tetragonal ordered Hf$_{0.5}$Ti$_{0.5}$O$_{2}$ (P$\bar{4}$m2)
functional: B3LYP
computed minimum direct band gap: 4.182 eV

monoclinic TiGeO$_{4}$ (P2$_{1}$/c), uniaxial [100] strain of -3%
functional: PET-MAD-S 1.6+D3(BJ) (machine-learned potential)
total energy per atom referenced to zero strain: 7.007 meV per atom
uniaxial stress σ (positive in tension): -7.474 GPa

orthorhombic Pt$_{10}$In$_{2}$CS (Pmmm)
functional: PBE
density: 16.74 g cm⁻³
⟨d$_{NN}$⟩: 2.497 Å
cell length a: 4.139 Å
b: 7.056 Å
lattice constant c: 7.558 Å
average distance from the S site to its 8 nearest neighbors: 2.480 Å

trigonal InGaNSb (P3m1), -3% equibiaxial strain in (0001)
functional: MACE-MPA-0 (machine-learned potential)
total energy per atom referenced to zero strain: 10.41 meV per atom
mean biaxial stress (tension positive): -2.402 GPa

GaSe, sheet
functional: HSE06
EA: 3.66 eV

cubic K$_{3}$PCl$_{6}$ (Fm$\bar{3}$m)
functional: r²SCAN
atomic volume: 29.9 Å³/atom

simple cubic BaBiO$_{3}$, R32 starting configuration
functional: PBEsol
density: 7.879 g cm⁻³
⟨d$_{NN}$⟩: 2.363 Å
cell length a: 4.364 Å
shortest Bi nearest-neighbor distance: 2.182 Å
measured: BaBiO3 (orthorhombic): density = 7.88 g/cm³

RhIrO4 (Cmmm), +2% biaxial strain in the (100) plane, other dimensions held
functional: PBE
⟨d$_{NN}$⟩: 1.993 Å
shortest center-to-vertex distance in the Ir coordination polyhedron: 1.956 Å
distance from iridium to the furthest atom in its first coordination sphere: 2.031 Å

hcp Mg (P63/mmc), +2.25% uniaxial strain along [11-20], other dimensions held
functional: PBE+D2
remark: doubtful
total energy per atom referenced to zero strain: 1.814 meV per atom

monoclinic Ta$_{2}$O$_{5}$ (C2/m), uniaxial [010] strain of -1.6%
functional: PBEsol
computed minimum direct band gap: 3.351 eV
measured: unstrained Ta2O5 (Amm2): band gap = 4.0 eV (powder, diffuse reflectance)

monoclinic Li$_{2}$MnF$_{5}$ (C2/c), uniaxial [010] strain of -1%
functional: CHGNet 0.3.0 (machine-learned potential)
remark: not the ground state
atomic volume: 11.1 Å³/atom
measured: unstrained Li2MnF5 (C2/c): volume = 10.62 Å³/atom (diffraction)

rhombohedral BaCdOS (R3m)
functional: SevenNet-l3i5+D3(BJ) (machine-learned potential)
remark: doubtful: the cell is unstable against strain in DFT
single-crystal elastic constant C11: -303.1 GPa
single-crystal elastic constant C12: 438.6 GPa
single-crystal elastic constant C13: 38.32 GPa
single-crystal elastic constant C33: 73.16 GPa
single-crystal elastic constant C44: -98.36 GPa

L12 ScPd3 (Pm-3m)
functional: PBEsol
N(E) within ~0.2 eV of E$_{F}$: 0.666 states/eV per atom
mean Fermi velocity ⟨v$_{F}$⟩: 3.647 10⁵ m/s

rhombohedral LiSbS$_{3}$ (R3c)
functional: r²SCAN
density: 3.697 g cm⁻³
⟨d$_{NN}$⟩: 2.482 Å
cell length a: 6.395 Å
lattice constant c: 17.11 Å
average distance from the Sb site to its 3 nearest neighbors: 2.470 Å

monoclinic ordered Ge$_{0.75}$Si$_{0.25}$ (C2/m)
functional: HSE06
computed minimum direct band gap: 1.063 eV

orthorhombic CuBiTeCl$_{2}$ (Cmcm)
functional: r²SCAN+D3(BJ)
atomic volume: 25.2 Å³/atom